In4AuSb4As (space group No. 44) | DFT-PBEsol | V/N: 31.9 Å³/atom
BaPtInSn2 (space group Imm2), -1.6% biaxial strain in the (001) plane | DFT-HSE06 | V/N: 26.5 Å³/atom
Ba2Sr2Bi2O (barium strontium bismuth oxide) (space group No. 139) | MACE-MPA-0 (machine-learned potential) | V/N: 36.0 Å³/atom
Cs2Rb2BeAsP (space group No. 160), biaxially strained by +1.5% in the (0001) plane | DFT-r2SCAN | lowest zone-center optical phonon frequency (negative if imaginary): 30.03 1/cm
Cu2InGaS4 (copper indium gallium sulfide) (space group No. 82), uniaxial [110] strain of +1.5%, laterally clamped | DFT-r2SCAN (remark: without LO-TO splitting) | highest-frequency Γ mode without LO–TO splitting: 334 1/cm
intermetallic MoWFe8 (space group No. 65) | PET-OMat-S (machine-learned potential) | transverse wave speed cT in a polycrystalline solid: 2.771 km/s | elastic Debye temperature θD: 399.8 K
HfSn2O6 (space group P-31m), -1.2% uniaxial strain along [0001] | DFT-PBEsol | lowest zone-center optical phonon frequency (negative if imaginary): 96.81 1/cm | average high-frequency dielectric constant: 4.681 | long-wavelength refractive index n∞ averaged over polarisation directions: 2.164 | refractive index difference ne − no: -0.081
Cu3AsTe2Se2 (space group No. 5), +3% uniaxial strain parallel to [001] | HSEsol+SOC | computed band gap: 0.00 eV
SbTaO4 (space group I41/a) | HISS | computed band gap: 3.93 eV; vs measured: SbTaO4 (Pna21): band gap = 3.7 eV (powder, diffuse reflectance)
Ta3Ga2B2 (tantalum gallium boride) (space group No. 71) | r²SCAN+SOC | V/N: 13.1 Å³/atom
Ti3Al (space group I4/mmm) | DFT-r2SCAN | bulk modulus: 119 GPa; vs measured: Ti3Al (P63/mmc): bulk modulus = 113 GPa
Ti3Ta2NbMo3Al3 (space group No. 35) | TPSS | computed band gap: 0.00 eV
Ga5NAs4 (space group No. 160) | DFT-PBEsol | heat of formation: -0.17 eV atom⁻¹
MgAuZn2Se4 (magnesium gold zinc selenide) (space group No. 121), biaxially strained by +1.2% in the (001) plane | DFT-PBEsol | lowest zone-center optical phonon frequency (negative if imaginary): 37.23 1/cm
intermetallic TaRe (space group No. 221) | AM05 | V/N: 15.9 Å³/atom
2H-WS2 | rev-vdW-DF2 (remark: without LO-TO splitting) | highest-frequency Γ mode without LO–TO splitting: 430 1/cm; vs measured: highest zone-centre phonon = 438.3 cm⁻¹ (powder, 300 K, infrared reflectance)